First-principles data

compound	space group	method	volume per atom [Å^3/atom]	measured
ScP3O8F2	P1	r²SCAN	13.7	-
YThCTe	#160	r²SCAN	23.8	-
CaNi2Si2	#139	GGA-PBEsol	14.9	-
Ruddlesden-Popper K3Zn2F7	-	r²SCAN	14.4	volume 14.60 Å³/atom (diffraction)
GaSn2Br4Cl	#140	r²SCAN	29.6	-
LaTl2	#191	r²SCAN	29.6	-
NaMg2InCl6	#11	HSE06+D3	22.2	-
Th2Sb2AsS	#51	r2SCAN+rVV10	25.7	-
ICl	#39	r2SCAN+rVV10	33.5	ICl (P21/c): volume 35.72 Å³/atom (diffraction)
NaNb2O4Br3	#35	r2SCAN+rVV10	21.2	-
CaAuAs	#216	r2SCAN+rVV10	23.0	-
InO	#139	r²SCAN	18.2	-
BeCrF6	R-3	r2SCAN+U	9.9	-
RaPdPb	#198	r2SCAN+rVV10	32.7	-
MgCoH3	#221	GGA-PBEsol	7.0	-
CsGaO2	#46	r²SCAN	17.9	-
NbHSeS	P63mc	optB86b-vdW	16.0	-
Ta3SeI7	#186	rev-vdW-DF2	30.7	-
Ba2P2Se6	#14	r²SCAN	29.6	volume 28.68 Å³/atom (diffraction)
Si2N3H	Cmc21	r²SCAN	10.0	-
H4BN	#38	r2SCAN+rVV10	8.0	H4BN (Pbcm): volume 8.30 Å³/atom (180 K, diffraction)
Sb(NH2)S	#71	optB86b-vdW	15.1	-
Pb(OH)Br	P63mc	r²SCAN	20.3	-
beta-Ta2H	-	r²SCAN	12.9	-
Sr2YTaO6	I4/m	HSE06	14.1	Sr2YTaO6 (P21/c): volume 14.04 Å³/atom (293 K, diffraction)
Cu2AuVSe4	#111	r²SCAN	23.4	-
NbFeB	#189	r²SCAN	11.1	volume 11.22 Å³/atom (diffraction)
AsSeI	#14	r2SCAN+rVV10	30.1	volume 30.09 Å³/atom (diffraction)
Cs2Au2P2S6	#12	r2SCAN+rVV10	27.1	-
SrZnAsP	#44	HSE06	22.1	-
Y2NiTe6	#38	r2SCAN+rVV10	27.3	-
beta-PtI2	-	r2SCAN+D4	35.9	-